With PET-OMat-S (machine-learned potential), we obtain for substitutional Ru on the Co site (Ru_Co) in Co2ZrSi2 (I4/mmm, No. 139) (1 in every 10 substituted) an energy of substitution of 0.20 eV.
Calculations on MgHgSe2 (R3m, No. 160) with HSE06@PBE yield a computed band gap of 1.06 eV.
Calculations on a (100) slab of In3P2Sb (I-4m2, No. 119) (thickness t = 8.6 Å) with DFT-PBEsol yield an E_surf of 0.54 J/m².
Calculations on a (010) slab of TaVO5 (P21/m, No. 11) (thickness t = 5.6 Å) with DFT-PBE yield an E_surf of 0.43 J/m².
Calculations on Cs2SnI6 (Fm-3m, No. 225) with DFT-PBE yield a volume per atom of 48.5 Å^3/atom. In experiments on it, the volume is 43.67 Å³/atom (293 K, diffraction).
Calculations on MgZn3Si4O12 (C2, No. 5) with rigid-ion Morse (force field) yield a compression modulus of 87 GPa.
With DFT-PBEsol, we obtain for a 2D slab of Hf2Sn2Se5S3 a mean NN distance of 2.592 angstrom, a distance between the outermost atomic planes of 3.252 angstrom, a cell length a of 7.359 angstrom, a b lattice parameter of 7.486 angstrom, a mean separation ⟨d⟩ between selenium and its 3 closest neighbors of 2.688 angstrom and a mean separation ⟨d⟩ between sulfur and its 3 closest neighbors of 2.570 angstrom.
With vdW-DF-cx, we obtain for a (11-20)-oriented film of Ta2AsP (t ≈ 10 Å, outermost As atoms replaced with Si) a near-Fermi-level density of states (DOS, window half-width ≈ 0.2 eV) of 0.506 states/eV per atom.
Calculations on NaMoO3 (R-3c, No. 167) with DFT-PBEsol yield a cell length a of 5.444 angstrom, a unit-cell parameter c of 13.36 angstrom, a mass density of 4.851 g/cm^3, a mean NN distance of 2.058 angstrom and a mean separation ⟨d⟩ between sodium and its 12 closest neighbors of 2.726 angstrom.
Calculations on substitutional Al on the Mn site (Al_Mn) in cubic KMnF3 (1 in every 8 substituted) with DFT-PBEsol (remark: doubtful: the moment doesn't fit the electron count, so bands are partly filled on this k-mesh) yield a total spin moment m_s of the cell of 4.519 μB and a largest local spin magnetic moment μ_spin of 4.369 μB.
Calculations on the (100) surface of In4AlP5 (Imm2) (6.2 Å film) with DFT-PBE yield an E_vac − E_VBM of 5.35 eV.
Calculations on a neutral Se vacancy defect (Vac_Se) in Cd2Zn2S3Se (P3m1, No. 156) (32-atom simulation cell, with respect to the elemental phases) with DFT (LDA) (remark: doubtful: it includes the strain energy of another functional's geometry) yield an E_form of 4.57 eV.
Calculations on a (100) slab of ZrO2 (P42/nmc, No. 137) (thickness t = 3.6 Å) with DFT-PBE yield a conduction band minimum below the vacuum level of 2.67 eV. In experiments on ZrO2 (phase not stated), the electron affinity is 2.4 eV.
Calculations on the (10-10) surface of wurtzite CuCl (P63mc) (9.9 Å film) with DFT-r2SCAN (remark: doubtful: the cells may differ in a second way, such as a distortion that only some of them made, so their differences needn't come from the stated change) yield a mean NN distance of 2.262 angstrom, a film thickness (nucleus to nucleus) of 7.845 angstrom and a shortest interatomic contact of 2.234 angstrom.
Calculations on Ta2NbCo9 (P-3m1, No. 164) with DFT-PBE yield a near-Fermi-level density of states (DOS, window half-width ≈ 0.4 eV) of 1.084 states/eV per atom.
With DFT-PBE, we obtain for Fe3Mo (Fm-3m, No. 225) a heat of formation of 0.06 eV/atom.